Simulation summary

r²SCAN+rVV10 predicts that SbTeSe4 (space group P-1) has a calculated band gap of 0.09 eV.

TASK predicts that Sn<sub>4</sub>TiO<sub>10</sub> (space group P-1) has a calculated band gap of 3.07 eV.

HSE06 gives InBi<sub>3</sub>S<sub>6</sub> (space group R3m) a calculated band gap of 1.46 eV.

HSE06 gives Ca<sub>5</sub>P<sub>8</sub> (space group C2/m) a calculated band gap of 1.89 eV.

HSE06 gives Ga<sub>2</sub>Y<sub>5</sub>Sb (space group I4/mcm) a calculated band gap of 0.00 eV.

r2SCAN gives Mo<sub>2</sub>CaO<sub>4</sub> (space group I-4m2) a calculated band gap of 0.65 eV.

r2SCAN gives PbPd<sub>2</sub>Ce<sub>2</sub> (space group P4/mbm) a calculated band gap of 0.00 eV.

HSE06 predicts that BiSb<sub>3</sub>Te<sub>6</sub> (space group R-3m) has a calculated band gap of 0.57 eV. Experiment gives BiSb3Te6 (alloy, R-3m) a band gap of 0.17 eV (FTIR absorption edge).

r²SCAN+rVV10 predicts that ordered BiTe<sub>0.5</sub>S<sub>2.5</sub> (space group Pmmn) has a calculated band gap of 0.62 eV.

HSE06 predicts that Na15TlPt8H16F64 (space group C2) has a calculated band gap of 3.61 eV.

HSE06 predicts that rhombohedral Sb2Te3 (space group R-3m) (remark: without spin-orbit coupling) has a calculated band gap of 0.43 eV. When it is measured, the band gap is 0.3 eV (300 K).

r²SCAN+rVV10 predicts that ZnSc<sub>2</sub>N (space group P6<sub>3</sub>/mmc) has a calculated band gap of 0.00 eV.